r²SCAN+D3(BJ) run on magnesium zinc iodide Mg2ZnI6 [C2/m], in the unit cell of Mg2CdI6 (remark: without LO-TO splitting) finished: highest phonon wavenumber at q = 0 (without LO–TO splitting) = 243 cm⁻¹
EAM (force field) run on Ag-Co compound Ag4Co [I4/m] finished: V/N = 16.3 Å³ per atom
r²SCAN run on Sc3Rh2 [P-3m1] finished: density = 5.808 g/cc, ⟨d_NN⟩ = 2.743 Å, a = 4.457 Å, unit-cell parameter c = 5.662 Å, mean distance between the rhodium site and the 11 closest atoms = 2.876 Å
B3LYP run on roquesite (copper indium sulfide), (100) in-plane biaxial strain of -1% finished: calculated smallest valence-to-conduction band gap at the same k-point = 1.434 eV, strain energy E_s = 1.037 meV atom⁻¹, mean in-plane stress (negative in compression) = -0.742 GPa [measured: unstrained CuInS2 (chalcopyrite, I-42d): band gap 1.5 eV]
TASK run on B2NP [R3m], +1.5% biaxial strain in the (10-10) plane finished: calculated band-gap energy = 0.33 eV
r²SCAN run on In3Ga2P4Sb [R3m], +1.6% (0001) biaxial strain, out-of-plane dimension fixed finished: ⟨d_NN⟩ = 2.499 Å, shortest bond length from Ga to its first coordination sphere = 2.380 Å, distance from Ga to its farthest first-shell neighbor = 2.519 Å
HISS+SOC run on Ge5SSeTe3 [Cm], (001) in-plane biaxial strain of -1% finished: V/N = 25.6 Å³ per atom
r²SCAN+D3(BJ)-ATM run on Cu-In compound Cu2In [R3m] finished: isotropically averaged Drude plasma energy = 7.968 eV, intraband plasma frequency ω_p (E ∥ ab) = 7.767 eV, Drude plasma energy ħω_p along the c axis = 8.354 eV, direction-averaged ρλ = 9.015 10⁻¹⁶ Ω m², basal-plane ρλ = 9.136 10⁻¹⁶ Ω m², ρλ along the c-axis = 8.784 10⁻¹⁶ Ω m²
GGA-PBEsol run on Co-Ag-Al compound Co2AgAl [P3m1] finished: net magnetic moment μ = 0.78 μ_B/atom
GGA-PBEsol run on gold tin arsenide AuSnAs [P3m1] finished: DOS within ~0.2 eV of E_F = 0.458 states/eV per atom, average electron speed at the Fermi level = 9.792 10⁵ m/s, isotropic shear modulus μ (Hill approximation) = 24.38 GPa, Young's modulus E in the Hill approximation = 66.55 GPa, second-order elastic constant C11 = 105.2 GPa, second-order elastic constant C12 = 57.30 GPa
WC run on lutetium(III) sulfide (Lu2S3) [R-3] finished: calculated band-gap energy = 2.12 eV [measured: Lu2S3 (R-3c): band gap 3.44 eV (295 K, optical absorption edge)]
GGA-PBEsol run on Zr4WCr [P4/mmm] finished: net magnetic moment μ = 0.19 μ_B/atom
LDA run on Ag [Fm-3m], +1% uniaxial strain along [110] finished: V/N = 16.1 Å³ per atom [measured: unstrained Ag (Fm-3m): volume 17.06 Å³/atom (diffraction)]
HSE06 run on CuAsS [Pmn21] (remark: doubtful: it includes the strain energy of another functional's geometry) finished: ΔE_f = -0.04 eV per atom [measured: CuAsS (Pnma): formation enthalpy -64.11 kJ/mol (298 K, EMF with Cu+ solid electrolyte)]
GGA-PBEsol run on BaSrZnTeO6 [Cm] (remark: doubtful: the cell and its end members may not have kept one structure) finished: mixing enthalpy with respect to C2/m Sr2ZnTeO6 and C2/m Ba2ZnTeO6 = 11.29 meV atom⁻¹
r²SCAN run on Nb-Mn-Fe compound Nb3Mn2Fe [P4/mmm] finished: net magnetic moment μ = 0.18 μ_B/atom
PET-OMat-S (machine-learned potential) run on SrCa2LaRu [P4/mmm] (remark: without LO-TO splitting) finished: highest phonon wavenumber at q = 0 (without LO–TO splitting) = 184 cm⁻¹
HSE06 run on Ta8Co2SiGe [P422] finished: calculated band-gap energy = 0.00 eV
PET-OMat-S (machine-learned potential) run on cadmium lead tin telluride CdPb3Sn2Te6 [Pm], external pressure of 3 GPa (remark: without LO-TO splitting) finished: highest phonon wavenumber at q = 0 (without LO–TO splitting) = 133 cm⁻¹
GGA-PBEsol run on Hg3Se2Te [Imm2] (remark: without LO-TO splitting) finished: highest phonon wavenumber at q = 0 (without LO–TO splitting) = 172 cm⁻¹
r²SCANh run on wolframite-type magnesium tungsten oxide finished: calculated smallest valence-to-conduction band gap at the same k-point = 4.806 eV [measured: band gap 4.06 eV (wolframite, direct, optical absorption)]
HISS run on B4P2BiSb [P-4m2] finished: Debye temperature derived from elastic moduli = 597.5 K
GGA-PBEsol run on L10 AuCu [P4/mmm], +2% uniaxial strain along [100] (remark: doubtful) finished: strain energy E_s = 1.936 meV atom⁻¹
GGA-PBEsol run on silver gold aluminum selenide AgAuAl2Se4 [I-4] finished: V/N = 23.9 Å³ per atom